Calculated properties

Co3HfB2 in P6/mmm was studied in GGA-PBE, where its average volume per atom equals 10 Å3/atom. Experiment gives it a volume of 10.27 Å³/atom (diffraction). Within PBEsol+D3(BJ), CO2 (carbon dioxide) in R32 is found to have an average volume per atom of 9 Å3/atom. Experimentally, CO2 (Pa-3) has a volume of 14.82 Å³/atom (150 K, diffraction). Within GGA-PBE, zinc-blende GaP in F-43m (+0.8% biaxial strain in the (001) plane) is found to have an average volume per atom of 21 Å3/atom. In experiments on unstrained GaP (F-43m), the volume is 20.24 Å³/atom (diffraction). Within GGA-PBE, NbWCSi in R3m (+3.6% biaxial strain in the (0001) plane) is found to have an average volume per atom of 14 Å3/atom. Within PW91, TaNbV2O10 in Pm is found to have an average volume per atom of 13 Å3/atom. Hf3ZrSi4 in Pm was studied in GGA-PBE, where its average volume per atom equals 17 Å3/atom. Within PET-MAD-S 1.6 (machine-learned potential), ScYAlN3 in P3m1 is found to have an average volume per atom of 11 Å3/atom. Within LDA, HfZrO4 (HZO) in Cmmm is found to have an average volume per atom of 12 Å3/atom.